| crystal | space group | system | lab value | method | remark | result |
|---|---|---|---|---|---|---|
| Nb₂CuAl | No. 47 | - | - | LAK | - | electronic density of states near the Fermi level (within about 0.2 eV) 0.509 states/eV per atom; ⟨v_F⟩ 4.293 10⁵ m/s |
| TiSn₂S₃Se₃ | No. 156 | -2.4% biaxial (0001) strain at constant perpendicular cell length | - | rev-vdW-DF2 | - | electronic density of states near the Fermi level (within about 0.2 eV) 0.105 states/eV per atom; strain energy E_s 13.64 meV/atom; average in-plane stress (tensile positive) -3.928 GPa |
| CaCu5-type lanthanum pentanickel | - | - | - | GGA-PBE | - | electronic density of states near the Fermi level (within about 0.2 eV) 0.977 states/eV per atom; spin polarization near E_F -39.34 %; largest on-site spin moment 0.358 Bohr magnetons |
| HfVSe₄ | No. 10 | - | - | PBE+D3(BJ) | doubtful: the average over energy may be far from the value at the Fermi level itself, and can even change the other way | electronic density of states near the Fermi level (within about 0.2 eV) 0.454 states/eV per atom; spin polarization near E_F 70.90 % |
| infinite-layer CaCuO₂ | - | - | - | SCAN | - | electronic density of states near the Fermi level (within about 0.2 eV) 0.171 states/eV per atom; ⟨v_F⟩ 6.867 10⁵ m/s |
| Mo6CoCu | Pm-3 | - | - | LDA | - | electronic density of states near the Fermi level (within about 0.2 eV) 1.219 states/eV per atom |
| CuGeSSe | No. 6 | - | - | rev-vdW-DF2 | - | electronic density of states near the Fermi level (within about 0.2 eV) 0.429 states/eV per atom |
| Sn2CSi5 | P-42m | - | - | SCAN | - | electronic density of states near the Fermi level (within about 0.2 eV) 0.185 states/eV per atom |
| arsenic (As) | No. 221 | - | - | r²SCAN+rVV10 | doubtful | electronic density of states near the Fermi level (within about 0.2 eV) 0.397 states/eV per atom |
| NiAs-type chromium monoantimonide | - | - | ordered moment = 3.2 μB (for Cr, give or take 0.4, at 25 K, by polarised neutron diffraction, on a single crystal) | GGA-PBE | - | electronic density of states near the Fermi level (within about 0.2 eV) 0.556 states/eV per atom; ⟨v_F⟩ 4.672 10⁵ m/s; spin polarization near E_F 31.09 %; largest on-site spin moment 2.846 Bohr magnetons |
| ReSTe | No. 164 | - | - | vdW-DF | - | electronic density of states near the Fermi level (within about 0.2 eV) 0.934 states/eV per atom |
| B2 TiPt | No. 221 | - | - | r²SCAN+rVV10 | - | electronic density of states near the Fermi level (within about 0.2 eV) 1.248 states/eV per atom; ⟨v_F⟩ 4.267 10⁵ m/s |
| rock-salt InSe | Fm-3m | - | - | GGA-PBEsol | - | electronic density of states near the Fermi level (within about 0.2 eV) 0.518 states/eV per atom; ⟨v_F⟩ 8.168 10⁵ m/s |
| Al₂Ru | No. 225 | - | - | rSCAN | - | electronic density of states near the Fermi level (within about 0.2 eV) 0.395 states/eV per atom; ⟨v_F⟩ 7.972 10⁵ m/s |
| VPtTe₄ | No. 10 | (001) biaxial strain, ε = -3% | - | GGA-PBE | - | electronic density of states near the Fermi level (within about 0.2 eV) 0.491 states/eV per atom; spin polarization near E_F 35.27 %; largest on-site spin moment 2.064 Bohr magnetons |
| MoAl₂ | No. 65 | - | - | GGA-PBE | - | electronic density of states near the Fermi level (within about 0.2 eV) 0.741 states/eV per atom |